r2SCAN run on GaCaGeH in P3m1, No. 156, -1% equibiaxial strain in (0001) finished: hole mass (harmonic mean over directions) = 0.151 m_e, energy relative to the unstrained cell = 2.262 meV/atom, mean in-plane stress, positive in tension = -1.938 GPa
r2SCAN run on Pb2CoTeO6 in Fm-3m, No. 225 (remark: not the ground state) finished: formation energy = -1.2 eV/atom
PBE+D3(BJ) run on 1T-hafnium(IV) sulfide in P-3m1, No. 164, -2% equibiaxial strain in (0001) finished: volume = 21 Å³/atom
rev-vdW-DF2 run on Mo3WTe8 in Imm2, No. 44, ε_[100] = +1%, uniaxial finished: volume = 26 Å³/atom
r2SCAN run on GePbCSn in P3m1, +3% biaxial strain in the (0001) plane (remark: doubtful) finished: mean Fermi velocity = 3.407 10⁵ m/s
PBE+D3(BJ) run on TaMoS3Se in P-3m1, +1.2% uniaxial strain along [11-20] finished: density of states within about 0.4 eV of the Fermi level = 0.332 states/eV per atom, energy relative to the unstrained cell = 1.369 meV/atom, uniaxial stress, positive in tension = 2.073 GPa
r2SCAN run on ZrN in P63/mmc, -1.5% biaxial strain in the (0001) plane finished: volume = 12 Å³/atom; vs measured: unstrained ZrN (Fm-3m): volume 11.99 Å³/atom (diffraction)
LDA run on CoPO4 (cobalt(III) phosphate) in P3_121, No. 152 finished: density of states within about 0.4 eV of the Fermi level = 0.459 states/eV per atom, spin polarisation near the Fermi level = -90.78 %, largest spin moment on one atom = 2.862 μB; vs measured: CoPO4 (Pnma): ordered moment 3.1 μB (for Co, neutron powder diffraction)
PET-MAD-S 1.6 (machine-learned potential) run on Hg4SSe3 in P3m1, No. 156 (remark: without LO-TO splitting) finished: highest zone-center phonon frequency = 239 cm-1
r2SCAN run on HfGeSi2O8 in P3 (remark: doubtful) finished: hole mass (harmonic mean over directions) = 2.388 m_e
HSE06@PBE run on Ga2SeS in Cm, No. 8 finished: calculated smallest direct gap = 1.906 eV
PBE run on AgGaTe2 (silver gallium ditelluride) in P4/mmm, No. 123, at 1 GPa finished: density of states within about 0.2 eV of the Fermi level = 0.462 states/eV per atom, mean Fermi velocity = 8.101 10⁵ m/s